First-principles data

We ran r²SCAN on OsBe<sub>5</sub> (space group F-43m, cubic) and found that its bulk modulus is 183 GPa.
As measured, NaAlSi2O6 (C2/c) has a bulk modulus of 134 GPa (single crystal, high-pressure single-crystal X-ray diffraction). We ran r²SCAN on jadeite (NaAlSi2O6) (space group C2/c) and found that its bulk modulus is 139 GPa.
We ran r2SCAN+U on FeOs<sub>2</sub>O<sub>6</sub> (space group C2/m, monoclinic) and found that its bulk modulus is 231 GPa.
When LuIrSe3 (space group R-3) is calculated with r²SCAN, the bulk modulus is 92 GPa.
When LuAc2WO6 (space group P21/c) is calculated with r2SCAN+U, the bulk modulus is 160 GPa.
We ran r²SCAN on Gd<sub>6</sub>IrAg<sub>2</sub> (space group P-62m, hexagonal) and found that its bulk modulus is 56 GPa.
When BC6 (space group R-3) is calculated with r²SCAN, the bulk modulus is 377 GPa.
When LiPt<sub>4</sub>Zn<sub>3</sub> (space group P4/mmm, tetragonal) is calculated with r²SCAN, the bulk modulus is 158 GPa.
We ran r²SCAN on HfCu<sub>2</sub>Si<sub>2</sub> (space group I4/mmm, tetragonal) and found that its bulk modulus is 160 GPa.
When Chevrel-phase Mo<sub>3</sub>S<sub>4</sub> (NSP calculation) is calculated with r²SCAN, the bulk modulus is 71 GPa.
When Fe<sub>2</sub>RhAu<sub>2</sub> (space group I4/mmm, tetragonal) is calculated with r²SCAN, the bulk modulus is 173 GPa.
When BaZn<sub>2</sub>GeAs (space group I4mm, tetragonal) is calculated with r2SCAN+rVV10, the bulk modulus is 55 GPa.
We ran GGA-PBE on V5ZnB4 (space group P4/m, no. 83) and found that its bulk modulus is 235 GPa.
We ran r²SCAN on LaMgZn<sub>2</sub> (space group Fm-3m, cubic) and found that its bulk modulus is 57 GPa.
When HfPtSn (space group F-43m) is calculated with r²SCAN, the bulk modulus is 153 GPa.
We ran r²SCAN on Ti2ZnB2 (space group Pmmm, no. 47) and found that its bulk modulus is 171 GPa.